Computed values

r2SCAN+rVV10 predicts that the wurtsalt ZnZrN$_2$(11$\bar{2}$0) surface (space group No. 156) has a surface energy σ of 1.85 J m-2.
r2SCAN+rVV10 predicts that the (001) surface of La5Pb2Sn2 (space group Cmce) has an electron work function of 2.64 eV.
DFT (r2SCAN) predicts that Li$_3$Pt$_3$As$_2$ (lithium platinum arsenide) (space group No. 199) has a computed VBM–CBM gap of 0.00 eV.
G₀W₀@HSE06 predicts that CdIn4Sb4S (space group R3m) (start: HSE06) has a minimum direct energy gap E$_g$ from HSE06-based G₀W₀ of 0.31 eV and a smallest vertical gap relative to the band gap E$_g$, both from HSE06-based G₀W₀ of 0.00 eV.
DFT (r2SCAN) predicts that Pt$_3$Au$_2$ intermetallic (space group No. 166) has an average surface energy of the equilibrium crystal shape of 1.207 J m-2, a fraction of the Wulff shape covered by the predominant {hkl} family of 31 %, a particle flatness (Wulff model) of 1.33, an ECS sphericity of 0.90 and a ΔE$_f$ (5 nm particle) of 0.189 eV atom⁻¹.
r2SCAN, with HSE06's ε∞ gives CaCrO3 (space group Pnma) a total (electronic + ionic) dielectric constant of 37.9.
PBEsol, with the gap widened to HSE06's gives CdZnSi$_2$As$_4$ (space group No. 82) (carriers: holes) an ion-clamped dielectric constant (E$_g$ increased to the HSE06 value) of 10.8 and a total (electronic + ionic) dielectric constant with the gap shifted to that of HSE06 of 12.8.
DFT (r2SCAN) gives Ti$_2$Ir$_6$B (titanium iridium boride) (space group No. 225) a G of 168 GPa and a Young's modulus of elasticity of 426 GPa.
DFT (r2SCAN) predicts that Ta$_3$NbS$_6$ (tantalum niobium sulfide) (space group No. 182) has a ρ$_{calc}$ of 7.47 g/cc, a decomposition energy (negative if stable) of -22 meV atom⁻¹ and a cohesive energy per atom of 6.08 eV atom⁻¹.
DFT (r2SCAN) gives pyrochlore Tb$_2$Sn$_2$O$_7$ (remark: 4f moments left out) a magnetic moment per atom of 0.00 μB/atom. As measured, it has a net moment of 0.4 μB/atom (the net moment of a non-collinear order, at 0.1 K, by neutron diffraction, on a powder).
r2SCAN+rVV10 predicts that a (101) slab of Tl$_3$PbBi intermetallic (space group No. 12) has a surface energy σ of 0.46 J m-2.
DFT (r2SCAN) predicts that K$_2$WO$_4$ (potassium tungsten oxide) (space group No. 12) has a ρ$_{calc}$ of 4.24 g/cc, a decomposition energy (negative if stable) of -105 meV atom⁻¹ and a cohesive energy per atom of 5.38 eV atom⁻¹. In the lab, it shows a density of 4.208 g/cm³ (monoclinic).
DFT (r2SCAN) gives Zr$_3$Ni$_3$Sb$_4$ (zirconium nickel antimonide) (space group No. 220) a magnetic moment per atom of 0.00 μB/atom.
DFT (r2SCAN) predicts that Sc$_4$SeS$_5$ (space group No. 8) has a computed smallest direct gap of 0.16 eV.
the study of a defect (r2SCAN, against HSE06's band edges) gives gallium at an interstitial site in rock salt ZnO a formation energy of the defect with the Fermi level at mid-gap, under growth conditions that favour it of 2.22 eV and a ΔE$_f$ of the interstitial (E$_F$ at mid-gap, μ of the pure element) of 1.31 eV.
DFT (r2SCAN) gives the Laves phase Ti$_2$Ni$_3$Si(10$\bar{1}$0) surface a surface energy σ of 2.46 J m-2.